DFT results

* yttrium scandium carbide (YScC) in P2/m, +0.8% uniaxial strain along [010]: AM05 volume 19.9 Å³ per atom
* Ag2MgGeS4 in P-42m: DFT-PBEsol isotropic shear modulus μ (Hill approximation) 17.97 GPa, aggregate Young's modulus Y (VRH) 49.35 GPa, C11 79.27 GPa, C12 58.16 GPa, C13 56.62 GPa
* scheelite-type WCaO4: DFT-r2SCAN isotropic shear modulus μ (Hill approximation) 38.07 GPa, aggregate Young's modulus Y (VRH) 99.36 GPa, C11 152.2 GPa, C12 68.29 GPa, C13 47.99 GPa, C33 135.6 GPa [observed: shear modulus 37 GPa, Young's modulus 96 GPa, C11 146 GPa (tetragonal, single crystal, 298 K), C12 65.2 GPa (1.5 K, ultrasound velocities), C13 56.17 GPa (300 K, ultrasound velocities), C33 128 GPa (single crystal, 293 K)]
* Rh3PdGa2 intermetallic in P2/m: DFT-PBEsol bulk modulus 222 GPa